Compound	Space group	System	Method	Remark	Result	measured
Ta$_{3}$CN$_{2}$	Cm	Bi replacing Ta (6-fold site), 1 in 18	r2SCAN+SOC	-	mean density of states in a window of roughly ±0.4 eV centred on E$_{F}$ 0.252 states/eV per atom	-
rutile-type ZrO$_{2}$	-	(001) face, 4.8 Å film	HSE06@PBE	-	calculated min. direct gap 4.367 eV	bulk ZrO2 (monoclinic, P21/c): smallest direct gap = 5.3 eV (electron energy loss spectroscopy)
Pd2Zn	Pnma	neutral Pd-on-Zn antisite, 24-atom cell, Pd-rich	PBE	-	E$_{f}$ 0.24 eV	-
CdO	F-43m	neutral O vacancy, 32-atom cell	PBE	-	mean outward displacement of first-shell atoms from the defect site -0.208 Å; greatest distance moved by any host atom 0.208 Å	-
Ta$_{2}$O$_{5}$	Cmmm	(010) face, 19.4 Å film	LDA	-	electron affinity χ 5.06 eV	Ta2O5 (phase not stated): electron affinity = 3.3 eV
BN	P-6m2	2D slab, 3 layers	GLLB-SC	-	calculated min. direct gap 7.714 eV	BN (hexagonal (layered), P63/mmc): smallest direct gap = 6.42 eV (film, 300 K, photocurrent excitation spectroscopy)
Hf$_{3}$TiAuZn	Cm	-	optB88-vdW	-	mean density of states in a window of roughly ±0.4 eV centred on E$_{F}$ 0.645 states/eV per atom	-
BAlN$_{2}$	P3m1	(11-20) face, 8.6 Å film	PBE+D3(BJ)	doubtful: it includes the strain energy of another functional's geometry	surface energy per unit area 1.39 J/m²	-
In$_{2}$O$_{3}$	R3m	neutral vacancy on the O sublattice (site 3 of 3), 35-atom cell, O-rich	PBEsol	-	E$_{f}$ 3.15 eV	-
MoSeTe	P6$_{3}$mc	2D slab, 1 layer	LDA	-	electron effective mass m* 0.59 m_0	-
Ga3Al2As5	Imm2	(100) surface, 4.1 Å film	PBE	-	average nearest-neighbor distance 2.429 Å; separation of the film's two opposite outermost atomic planes 2.560 Å; shortest interatomic distance d$_{min}$ 2.423 Å	-
Ba$_{3}$Sr	Fm-3m	-	PBEsol	-	formation energy from the elements 0.00 eV atom⁻¹	-
SnPtS$_{2}$Se$_{2}$	C2/m	-	PBE+D3(BJ)	-	unit cell dimension a 12.89 Å; b-axis lattice constant 3.683 Å; c 6.384 Å; volumetric mass density 6.595 g/cm³; average nearest-neighbor distance 2.484 Å; β angle of the conventional unit cell 117.1 deg	-
Cd$_{2}$In$_{2}$AlGaO$_{8}$	C2/m	-	revPBE+D3(BJ)	doubtful: it includes the strain energy of another functional's geometry	CdInGaO$_{4}$–CdInAlO$_{4}$ mixing energy (Imma endmembers as reference) 1.939 meV atom⁻¹	-
SrCu$_{2}$Sb$_{2}$	P4/nmm	(100) face, 4.6 Å film	MACE-MPA-0 (machine-learned potential)	-	surface energy per unit area 0.52 J/m²	-
fcc Ni	-	(001) face, 5.3 Å film	WC	-	degree of spin polarisation around E$_{F}$ -79.47 %; maximum local spin moment 0.778 μB	-
La$_{4}$Zr$_{2}$SiO$_{12}$	R-3	-	MACE-MPA-0 (machine-learned potential)	-	formation energy from the elements -3.44 eV atom⁻¹	-
NbWGe$_{2}$Si$_{2}$	Cm	-	PET-OMAD-S (machine-learned potential)	-	polycrystalline shear modulus in the Voigt-Reuss-Hill approximation 129.0 GPa; VRH-averaged elastic modulus E 309.8 GPa; ν$_{H}$ 0.201; longitudinal acoustic velocity (polycrystalline average) 6.174 km/s; v$_{t}$ (polycrystal) 3.777 km/s; θ$_{D}$^el 507.6 K	-
LaScTe	P4/nmm	(100) face, 4.4 Å film	PBE	-	work function φ 3.15 eV	-
Al$_{2}$NP	R-3m	(11-20) face, 4.7 Å film	r²SCAN	-	mean density of states in a window of roughly ±0.2 eV centred on E$_{F}$ 0.258 states/eV per atom	-
GeSi2N4	Pm	Al substituting for Ge (site 1 of 2), 1 in 4	r²SCAN	-	unit cell dimension a 7.751 Å; b-axis lattice constant 2.958 Å; c 7.754 Å; mean distance between the dopant and its 4 nearest neighbours 1.814 Å; ΔV/V (per-atom volumes) 0.173 %	-
Si$_{7}$C$_{3}$Ge$_{4}$	R3m	-	GFN1-xTB (tight binding)	-	mean density of states in a window of roughly ±0.4 eV centred on E$_{F}$ 0.100 states/eV per atom	-
sulvanite-type Cu$_{3}$TaSe$_{4}$	P-43m	-	PBE	-	calculated E$_{g}$ 1.61 eV	band gap = 2.35 eV (sulvanite)
Mg$_{2}$SnO$_{4}$	Pbam	(100) face, 13.0 Å film	r²SCAN	-	calculated min. direct gap 2.412 eV	-